First-principles data

Task: estimate the GGA-PBEsol result for NbPtGa (space group #216) (uniaxial strain ε = +2% along [001]).
Answer: calculated band gap 0.37 eV

Q: What does HSE give for KSnAs (space group P3m1)?
A: The calculated band gap is 0.87 eV.
Experiment gives KSnAs (P63mc) a band gap of 0.65 eV (powder, diffuse reflectance).

Task: estimate the r2SCAN+D3(BJ) result for KSnFI₂ (space group #11).
Answer: calculated band gap 2.96 eV

Task: estimate the LDA result for NaAg3HfS4 (space group P-43m) (+3.38% shear strain between [001] and [110]).
Answer: calculated band gap 1.11 eV

Task: estimate the LDA result for SnCl₃ (space group #12).
Answer: calculated band gap 2.46 eV

Task: estimate the HSE result for LiCu3 (space group Pm-3m).
Answer: calculated band gap 0.00 eV

Task: estimate the HSE result for CoPt₄Ni (space group #123) (uniaxial strain ε = +0.75% along [100]).
Answer: calculated band gap 0.00 eV

Task: estimate the B1WC result for KBiO₂ (space group #15) (+3% biaxial strain parallel to (010)).
Answer: calculated band gap 2.75 eV

Q: What does rSCAN give for LaTlSTe (space group R3m)?
A: The calculated band gap is 1.80 eV.

Task: estimate the LDA result for Ag₄TeS₇ (space group #1) (+2.4% biaxial strain parallel to (001)).
Answer: calculated band gap 1.12 eV

Task: estimate the LDA result for CaZrGeO₅ (space group #2).
Answer: calculated band gap 4.00 eV

Task: estimate the GW (G0W0@PBEsol) result for ZnP2 (space group I4122) (on the lattice of CdP2).
Answer: calculated band gap 0.87 eV
Experimentally, unstrained ZnP2 (P41212) has a band gap of 2.14 eV (300 K, indirect absorption edge).